Simulation summary

HSE06@PBE predicts that Ge3Si3N8 in R3 (+0.75% uniaxial strain along [0001]) has a calculated smallest direct gap of 4.653 eV.
hybrid DFT (HSE06) gives MgLa<sub>2</sub>TiO<sub>6</sub> in P2<sub>1</sub>/c, #14 (+1% strain applied along the [100] axis) a calculated smallest direct gap of 4.786 eV.
DFT (LDA) gives a two-dimensional structure of PbSeO<sub>3</sub> a calculated smallest direct gap of 3.765 eV.
GW (G₀W₀@PBE) gives orthorhombic perovskite RbNbO<sub>3</sub> (-2.4% strain applied along the [001] axis) a calculated smallest direct gap of 4.017 eV.
PBE+D3 predicts that CdZnS2 in P3m1 (on the lattice of CdZnSe2) has a calculated smallest direct gap of 1.016 eV.
DFT-PBEsol predicts that Cd<sub>2</sub>HgTe<sub>3</sub> in I-4m2, #119 (remark: doubtful: the gap is so narrow that the bands may be crossed or inverted) has a calculated smallest direct gap of 0.108 eV.
PBE+SOC predicts that Ba<sub>2</sub>ZrTiO<sub>6</sub> in P4/mmm, #123 has a calculated smallest direct gap of 2.407 eV.
HSE06@PBE predicts that W<sub>3</sub>MoSe<sub>4</sub>Te<sub>4</sub> in Cm, #8 (ε<sub>biax</sub> = +1.6% in the (100) plane) has a calculated smallest direct gap of 1.253 eV.
GW (G₀W₀@PBE) predicts that cubic CsPbBr3 in Pm-3m has a calculated smallest direct gap of 2.369 eV.
HSE06@PBE predicts that Mg<sub>3</sub>Zn<sub>3</sub>SSe<sub>5</sub> in Cm, #8 (ε<sub>biax</sub> = +1.5% in the (001) plane) has a calculated smallest direct gap of 2.529 eV.
HSE06@PBE gives rutile GeO<sub>2</sub> in P4<sub>2</sub>/mnm, #136 (-3% strain applied along the [001] axis) a calculated smallest direct gap of 3.545 eV. In the lab, unstrained GeO2 (rutile, P42/mnm) shows a band gap of 4.68 eV (10 K, optical absorption).
HSE06@PBE gives monoclinic In<sub>2</sub>Ge<sub>2</sub>O<sub>7</sub> (+3.6% biaxial strain in (010), no Poisson relaxation) a calculated smallest direct gap of 2.833 eV. As measured, unstrained In2Ge2O7 (C2/m) has a band gap of 4.43 eV.
GW (G₀W₀@PBE) gives GeC<sub>5</sub> in P3m1, #156 (ε<sub>biax</sub> = -1.2% in the (0001) plane) a calculated smallest direct gap of 3.463 eV.
GW (G₀W₀@PBE) gives MgSiN2 in R3m a calculated smallest direct gap of 3.003 eV. Measurements on MgSiN2 (Pna21) find a smallest direct gap of 6.35 eV (film, optical transmittance).
PBE+D3(BJ) predicts that a two-dimensional structure of CdBr<sub>2</sub> has a calculated smallest direct gap of 3.261 eV.
hybrid DFT (HSE06) gives Na<sub>2</sub>O in Pn-3m, #224 a calculated smallest direct gap of 1.768 eV.